First-principles data

crystal & symmetry & system & theory & remark & result & expt. \\
\hline
quartz (silica) & P3221 & +2% biaxial strain in the (0001) plane & GGA-PBEsol & - & atomic volume 13 Å^3/atom & unstrained SiO2 (P3221): volume 12.56 Å³/atom (diffraction) \\
ZrWO5 & I4mm & - & LDA+U & - & computed E_g^dir 1.279 eV & - \\
CaTiN2 & P-6m2 & - & GGA-PBE & doubtful & near-Fermi-level density of states (DOS, window half-width ≈ 0.2 eV) 0.050 states/eV per atom & - \\
IrPtSi2 & Pmn21 & -0.75% uniaxial strain along [010] & PET-OMat-S (machine-learned potential) & - & E_strained − E_unstrained 1.097 meV/atom; uniaxial tensile stress (negative in compression) -3.068 GPa & - \\
pyrite-type gold diantimonide & - & - & DFT-LDA & without LO-TO splitting & highest Γ-point phonon frequency 164 cm^-1 & - \\
MgGeN2 (magnesium germanium nitride) & P3m1 & - & MACE-MPA-0 (machine-learned potential) & - & elastic stiffness constant C44 53.97 GPa; ν_VRH 0.277; longitudinal wave velocity of the polycrystalline aggregate 7.271 km s⁻¹; shear sound speed (polycrystalline) 4.039 km s⁻¹; Debye temperature from elastic wave velocities 577.1 K & - \\
CoHfO3 & R-3 & - & GGA-PBE & doubtful: the gap is so narrow that the bands may be inverted & CBM effective mass 1.80 m0 & - \\
Hf3TiO8 & C222 & - & GGA-PBEsol & - & formation energy -3.5 eV atom⁻¹ & - \\
Li2RhInO4 & P-3m1 & - & GGA-PBEsol & doubtful & orientationally averaged effective hole mass (harmonic average) 6.846 m0 & - \\
GeHf2N4 & I-42d & - & GGA-PBE & - & lowest zone-center optical phonon frequency (negative if imaginary) 72.26 cm^-1; one-third of the trace of the high-frequency dielectric tensor 7.549; polarization-averaged long-wavelength refractive index 2.748 & - \\
InAs (indium arsenide) & Pmmn & - & PBE+D3(BJ) & - & computed bandgap energy 0.0 eV & InAs (sphalerite, F-43m): band gap 0.36 eV (at Γ) \\
Sn2S3Se & Imm2 & - & GGA-PBEsol & doubtful & orientationally averaged effective hole mass (harmonic average) 0.529 m0 & - \\
AuAg2AsS4 & P-42m & - & WC & - & atomic volume 22 Å^3/atom & - \\
Ge2As2Te5 & P-3m1 & - & rev-vdW-DF2 & - & lattice parameter a 4.149 Å; cell length c 16.68 Å; theoretical density 6.231 g cm⁻³; average nearest-neighbor distance ⟨d_NN⟩ 2.915 Å; minimum first-shell coordination distance d_min of As 2.857 Å; distance from As to its farthest first-shell neighbor 3.029 Å & a = 4.084, c = 17.01 Å (trigonal), density 6.3 g/cm³ (trigonal, X-ray density) \\
K2AuBi & F-43m & - & r²SCAN & - & theoretical density 6.986 g cm⁻³; average nearest-neighbor distance ⟨d_NN⟩ 3.343 Å; lattice parameter a 7.721 Å; average distance from the K site to its 8 nearest neighbors 3.343 Å & - \\
CoCuGeSi & Pmc21 & +2.4% uniaxial strain along [010] & GGA-PBEsol & - & lattice parameter a 3.377 Å; b-axis lattice constant 5.868 Å; cell length c 5.269 Å; theoretical density 7.100 g cm⁻³; average nearest-neighbor distance ⟨d_NN⟩ 2.311 Å; minimum first-shell coordination distance d_min of Ge 2.338 Å & - \\